Computed values

GGA-PBEsol run on Sr2OI2 (space group Cmmm, #65) finished: V/N = 30.4 A^3/atom [expt.: Sr2OI2 (Ibam): volume = 31.09 Å³/atom (173 K, diffraction)]
LAK run on BaPbZr2O6 (space group P4/mmm, #123) finished: electron effective mass = 0.89 m_0
GGA-PBEsol run on Cu2CoAl (space group P3m1, #156) finished: V/N = 11.8 A^3/atom
PBE+D3(BJ) run on W2In2PSi (space group Amm2) finished: V/N = 18.5 A^3/atom
mBJ run on Si2GeO6 (space group C222, #21), +1% biaxial strain in the (010) plane finished: calculated band-gap energy = 7.31 eV
PBE+D3(BJ) run on WMo3S8 (space group P-6m2), -1.5% uniaxial strain along [11-20] finished: V/N = 17.1 A^3/atom
GGA-PBEsol run on CsGeI2Br (space group Pmmm, #47), -1.6% biaxial strain in the (001) plane finished: longest center-to-vertex distance in the I coordination polyhedron = 2.992 angstrom, lattice strain perpendicular to the (001) planes = 1.072 %
PET-OMat-S (machine-learned potential) run on Ti2NbGe6 (space group C222, #21), -3% biaxial strain in the (010) plane finished: V/N = 15.6 A^3/atom